Simulation summary

## Mg3P2 [P4_2/nmc]
DFT (r2SCAN) results
volume: 21.8 Å³/atom
lab value: Mg3P2 (Pn-3m): volume = 20.75 Å³/atom (diffraction)

## CuMgP [Pnma]
hybrid DFT (HSE06) results
computed least direct gap: 1.45 eV

## L10 PdZn [P4/mmm]
r²SCAN+rVV10 results
computed band gap: 0.00 eV

## (0001)-oriented Ti3H5O surface [P-3m1]
DFT (r2SCAN) results
surface energy: 0.08 J/m2